Simulation summary

Experiment gives SiO2 (amorphous) an electron affinity of 0.9 eV (298 K). The (110) facet of stishovite (silicon(IV) oxide) (14.7 Å film) was studied in DFT-LDA, where its electron affinity χ equals 4.33 eV.
Within PBE0@PBE, the (100) facet of dilithium cyanamide (I4/mmm, #139) (7.4 Å film) is found to have an electron affinity χ of 0.86 eV.
Within PBEsol+D3(BJ), the (0001) facet of ilmenite-type zinc tin trioxide (R-3, #148) (9.4 Å film) is found to have an electron affinity χ of 4.62 eV.
When SnSe (orthorhombic (GeS-type, Pnma)) is measured, the electron affinity is 4.03 eV ((100) face, photoemission plus optical absorption). The (001) facet of NaCl-type tin(II) selenide (14.9 Å film) was studied in HSE06 hybrid DFT, where its electron affinity χ equals 3.73 eV.
When Ta2O5 (phase not stated) is measured, the electron affinity is 3.3 eV. The (010) surface of Ta2O5 (Cmmm) (19.5 Å film) was studied in BLYP, where its electron affinity χ equals 4.47 eV.
Experiment gives HfO2 (phase not stated) an electron affinity of 2.5 eV. Within DFT-LDA, the (100) facet of o-hafnium dioxide (Pca2_1, #29) (5.3 Å film) is found to have an electron affinity χ of 3.75 eV.
The (10-10) surface of Na2ThF6 (P-62m) (10.4 Å film) was studied in DFT (PBEsol), where its electron affinity χ equals 1.38 eV.
The (11-20) facet of Al2PSb (P3m1, #156) (8.2 Å film) was studied in DFT (PBE), where its electron affinity χ equals 3.91 eV.
The (11-20) facet of LaAgF4 (R-3m, #166) (4.1 Å film) was studied in PBEsol+D3(BJ), where its electron affinity χ equals 2.95 eV.
Within DFT (PBE), the (001) facet of hafnium titanate (C2/m, #12) (21.7 Å film) is found to have an electron affinity χ of 3.93 eV.
Within HSE06@PBE, a two-dimensional structure of SnGeSe2 (Pmc2_1, #26) (1 layer) (remark: doubtful) is found to have an electron affinity χ of 3.46 eV.
Within HSE06@PBE, the (001) facet of CaMgO4 (P2_1/c, #14) (7.7 Å film) is found to have an electron affinity χ of 1.10 eV.
Within PBE+D3(BJ), a two-dimensional structure of Sb2SeTe2 (R3m, #160) (2 layers) (remark: doubtful) is found to have an electron affinity χ of 4.88 eV.
Within DFT (PBEsol), the (11-20) facet of Cd2STe (P3m1, #156) (8.7 Å film) is found to have an electron affinity χ of 4.04 eV.
Within HSE06 hybrid DFT, the (010) facet of In3P2Sb (Imm2, #44) (12.9 Å film) is found to have an electron affinity χ of 3.84 eV.
The (010) surface of Li2TaNbO6 (Amm2) (13.1 Å film) was studied in DFT-LDA, where its electron affinity χ equals 4.67 eV.
Within r²SCAN+rVV10, the (001) facet of KSbS2 (C2/c, #15) (8.9 Å film) is found to have an electron affinity χ of 3.20 eV.
The (11-20) facet of InGaSb2 (P3m1, #156) (8.9 Å film) was studied in DFT-LDA, where its electron affinity χ equals 3.98 eV.
Within DFT-LDA, a two-dimensional structure of AsSbSTe2 (R3m, #160) (3 layers) (remark: doubtful) is found to have an electron affinity χ of 4.43 eV.
Within DFT (PBEsol), the (11-20) surface of BaTlSiH (P3m1) (11.3 Å film) is found to have an electron affinity χ of 3.42 eV.
A two-dimensional structure of MoSeTe (P6_3mc, #186) (3 layers) was studied in DFT (PBE) (remark: doubtful), where its electron affinity χ equals 5.34 eV.
The (010) surface of M'-YTaO4 (P2/c) (16.3 Å film) was studied in HSE06@PBE, where its electron affinity χ equals 2.80 eV.
In the lab, the (110) surface of GaP (F-43m) shows an electron affinity of 3.45 eV (single crystal, (110) face, cleaved surface, approximate preliminary value, photoemission). The (110) facet of zinc blende gallium monophosphide (F-43m, #216) (11.7 Å film) was studied in DFT (PBEsol), where its electron affinity χ equals 4.22 eV.
Within r2SCAN meta-GGA, the (100) surface of Pb2SnSe3 (Immm) (8.5 Å film) is found to have an electron affinity χ of 3.45 eV.
Experiment gives CdTe (F-43m) an electron affinity of 4.28 eV (p-type). Within DFT (PBEsol), the (11-20) facet of wurtzite cadmium(II) telluride (P6_3mc, #186) (11.7 Å film) is found to have an electron affinity χ of 3.91 eV.
Within HSE06@PBE, the (11-20) surface of GaAlP2 (P3m1) (9.7 Å film) is found to have an electron affinity χ of 3.73 eV.
The (010) facet of Cd3SSeTe (Imm2, #44) (8.9 Å film) was studied in revTPSS, where its electron affinity χ equals 4.16 eV.
The (110) facet of Sc4InN5 (I4/mmm, #139) (9.1 Å film) was studied in DFT (PBE), where its electron affinity χ equals 2.94 eV.
Within HSE06@PBE, the (010) facet of Mg2ZnO3 (Immm, #71) (8.5 Å film) is found to have an electron affinity χ of 2.16 eV.
Within PBEsol+D3, the (010) facet of In2GaP2As (Imm2, #44) (8.3 Å film) is found to have an electron affinity χ of 4.13 eV.
When Cs2O (R-3m) is measured, the electron affinity is 0.6 eV (n-type). Within DFT-LDA, the (11-20) facet of cesium monoxide (R-3m, #166) (10.7 Å film) is found to have an electron affinity χ of 1.92 eV.
Within r2SCAN meta-GGA, the (010) facet of GeSiO4 (Cmmm, #65) (12.3 Å film) is found to have an electron affinity χ of 4.97 eV.